[PET-MAD-S 1.6 (machine-learned potential)] Mg2Cd3SeTe4 (R3m), +2.4% biaxial strain in the (10-10) plane, other dimensions held (remark: without LO-TO splitting): highest zone-center phonon = 288 cm-1
[PET-OMat-S (machine-learned potential)] tetragonal Ti2TaMo3 (P4mm) (remark: without LO-TO splitting): highest zone-center phonon = 262 cm-1
[r²SCAN+rVV10] monoclinic ZrW2S5Se (Cm), at 4.5 GPa (remark: without LO-TO splitting): highest zone-center phonon = 440 cm-1
[PBEsol] ScIn2AlN4 (R-3m) (remark: without LO-TO splitting): highest zone-center phonon = 633 cm-1
[r2SCAN] B1 MgO, +4.5% shear strain between [001] and [110] (remark: without LO-TO splitting): highest zone-center phonon = 399 cm-1 [experimental value: unstrained MgO (rocksalt, Fm-3m): highest zone-centre phonon 396 cm⁻¹ (single crystal, 300 K, infrared spectroscopic ellipsometry)]
[PBEsol] Rb4H4TeS3 (Cm) (remark: without LO-TO splitting): highest zone-center phonon = 3957 cm-1
[PBEsol] ZrNbCGa (P-3m1) (remark: without LO-TO splitting): highest zone-center phonon = 628 cm-1
[r2SCAN] ThCr2Si2-type LaCo2P2 (I4/mmm), at 6 GPa (remark: without LO-TO splitting): highest zone-center phonon = 395 cm-1 [experimental value: LaCo2P2 (I4/mmm) at ambient pressure: highest zone-centre phonon 347.6 cm⁻¹ (single crystal, Raman)]
[PET-OMAD-S (machine-learned potential)] Sn6Si3Ge (R3m), at 6 GPa (remark: without LO-TO splitting): highest zone-center phonon = 392 cm-1
[r2SCAN] orthorhombic In2Al2NP3 (Amm2) (remark: without LO-TO splitting): highest zone-center phonon = 589 cm-1
[HSEsol] cubic ScAgCd2 (Fm-3m), +1.6% biaxial strain in the (111) plane, other dimensions held (remark: without LO-TO splitting): highest zone-center phonon = 213 cm-1
[r2SCAN] hexagonal Pd2Ge (P-62m), +1.8% shear strain between [0001] and [11-20] (remark: without LO-TO splitting): highest zone-center phonon = 239 cm-1
[r2SCAN] orthorhombic Si7C (Pmm2) (remark: without LO-TO splitting): highest zone-center phonon = 701 cm-1
[r2SCAN] tetragonal NbZn2Ga (P4/mmm), -2.25% uniaxial strain along [100], other dimensions held (remark: without LO-TO splitting): highest zone-center phonon = 267 cm-1
[HSE06] tetragonal Sc2Sn (I4/mmm) (remark: without LO-TO splitting): highest zone-center phonon = 223 cm-1
[MACE-MPA-0 (machine-learned potential)] tetragonal Sr2Ir2AlSi (P4mm), -3% biaxial strain in the (001) plane (remark: without LO-TO splitting): highest zone-center phonon = 294 cm-1
[r²SCAN+D3(BJ)] orthorhombic MgCd2S3 (Cmc21) (remark: without LO-TO splitting): highest zone-center phonon = 352 cm-1
[r²SCAN+D3(BJ)] trigonal RbNaTeCl6 (P312), -3.6% uniaxial strain along [1-100], other dimensions held (remark: without LO-TO splitting): highest zone-center phonon = 286 cm-1
[r2SCAN] rhombohedral ordered HgSe0.8Te0.2 (R3m), +2.4% uniaxial strain along [0001], other dimensions held (remark: without LO-TO splitting): highest zone-center phonon = 165 cm-1
[MACE-MPA-0+D3(BJ) (machine-learned potential)] monoclinic SrGa4O7 (C2/c), +1.6% uniaxial strain along [001] (remark: without LO-TO splitting): highest zone-center phonon = 765 cm-1
[r²SCAN+D3(BJ)] Bi2S2Se (R-3m), +0.8% uniaxial strain along [1-100] (remark: without LO-TO splitting): highest zone-center phonon = 259 cm-1
[r2SCAN] InGaAsSb (R3m) (remark: without LO-TO splitting): highest zone-center phonon = 247 cm-1
[LDA] orthorhombic ordered In0.5Ga0.5BAs2 (Amm2) (remark: without LO-TO splitting): highest zone-center phonon = 608 cm-1
[PET-OMAD-S (machine-learned potential)] Cu2P (Fm-3m) (remark: without LO-TO splitting): highest zone-center phonon = 289 cm-1